| Formula | Symmetry | Method | Result | experiment |
|---|---|---|---|---|
| MgBe2H6 | F222 | r2SCAN | volume per atom 12 Å^3/atom | - |
| corundum-type V$_{2}$O$_{3}$ | R$\bar{3}$c | PBE | volume per atom 10 Å^3/atom | volume 9.86 Å³/atom (diffraction) |
| FeRe$_{2}$O$_{8}$ (iron rhenium oxide) | R$\bar{3}$ | r2SCAN+U | E$_{f}$ -1.8 eV/atom | - |
| CoFe$_{2}$SiN$_{4}$ | I$\bar{4}$2m | r2SCAN | volume per atom 11 Å^3/atom | - |
| Li$_{4}$Ba$_{5}$Cd$_{2}$S$_{9}$ (lithium barium cadmium sulfide) | R3m | HSE06 | calculated band gap 2.8 eV | - |
| Ir$_{6}$PtB$_{3}$ (iridium platinum boride) | R3m | PET-OMat, harmonic, on a structure that the potential relaxed and DFT didn't | frequency of the softest zone-centre optic mode with a machine-learning interatomic potential (negative when imaginary) -10 cm⁻¹; highest Γ-point phonon frequency without LO-TO splitting (machine-learning potential) 674 cm⁻¹; phonon ω$_{min}$ over cell-doubling q (ML potential, < 0 if imaginary) -14 cm⁻¹; most negative phonon frequency (MLIP, 0 if no imaginary modes) -14 cm⁻¹; highest phonon frequency from a machine-learned interatomic potential 674 cm⁻¹ | - |
| CuFe$_{2}$InSe$_{4}$ (copper iron indium selenide) | I$\bar{4}$2m | HSE06 | calculated band gap 1.7 eV | - |
| SrCaTiO$_{4}$ (strontium calcium titanium oxide) | Aem2 | HSE06 | calculated minimum vertical gap between the valence and conduction bands 3.60 eV | - |